compound; symmetry; case; functional; remark; computed smallest direct gap [eV]; experiment
Sr3Bi2; P-3m1; (11-20) surface, 14.1 Å film; HSEsol; -; 0.497; -
Ba₂Cu₂O₃; -; (100)-oriented slab, approximately 13 Å thick, indexed in the ordered unit cell, with Ca on the outermost Ba sites; HSE06 hybrid DFT; -; 3.067; -
Ga4SiO8; C2/m; -; TM; -; 2.850; -
Pb₄SnSeTe₄; I4mm; -; HISS; -; 0.644; -
BaPb4Se5; Immm; (010) surface, 9.3 Å film; HSE06 hybrid DFT; -; 1.694; -
copper aluminum diselenide (CuAlSe₂); P4₂/m; (101) face, 16.7 Å thin film; DFT-LDA; -; 2.171; bulk CuAlSe2 (I-42d): band gap 2.74 eV (single crystal, 77 K, photoreflectance A exciton)
baryte (barium sulfate); -; (001) face, 10.7 Å thin film; r2SCAN meta-GGA; -; 6.112; -
HfSnPtS₆; P312; nanosheet, layer count 1; r2SCAN+rVV10+SOC; -; 1.985; -
La5PAs4; Immm; (010) surface, 9.1 Å film; HISS; -; 0.350; -
GeSi₆C; R3m; (112̄0) face, 9.2 Å thin film; HSE06 hybrid DFT; doubtful; 0.460; -
lead dioxide (PbO₂); Pnma; (001) face, 14.1 Å thin film; HSE06 hybrid DFT; doubtful: the cells may differ in a second way, such as a distortion that only some of them made, so their differences needn't come from the stated change; 1.127; -
YCuS2; P212121; (001) surface, 18.5 Å film; HISS; -; 2.520; -
SnZnS₂; P6₃mc; nanosheet, layer count 1; HISS; -; 2.176; -
Ca₂CdSb₂; Pnma; (010) face, 4.6 Å thin film; HSE06 hybrid DFT; -; 1.318; -
strontium tungstate (SrWO₄); Cmc2₁; (110) face, 11.2 Å thin film; HSE06 hybrid DFT; doubtful: the cells may differ in a second way, such as a distortion that only some of them made, so their differences needn't come from the stated change; 4.747; -
cesium hexafluoroiodate(V) (CsIF₆); R3̄; (112̄0) face, 8.1 Å thin film; HISS; -; 6.328; -
T-yttrium niobate; -; -; HSE12s; -; 5.919; YNbO4 (monoclinic fergusonite, C2/c): band gap 4.55 eV (powder, UV-vis diffuse reflectance)
Sn2Ge3SeTe4; Imm2; -; r2SCAN meta-GGA; doubtful: the gap is so narrow that the bands may be crossed or inverted; 0.336; -
InAl3P2Sb2; R3m; (11-20) surface, 6.3 Å film; HSE06 hybrid DFT; -; 0.814; -
RbLiZnO₂; I4̄m2; (100) face, 3.5 Å thin film; HSE06 hybrid DFT; -; 3.240; -
RbBS₃; P2₁/c; -; r2SCAN+D3(BJ); -; 2.803; -
SiSSe; P21/c; sheet, 1 layer; vdW-DF-cx; -; 3.075; -
InGaNAs; Cm; (010) face, 7.4 Å thin film; r2SCAN meta-GGA; -; 0.325; -
FrZnI₃; Cmc2₁; (110) face, 14.5 Å thin film; HSEsol; -; 4.133; -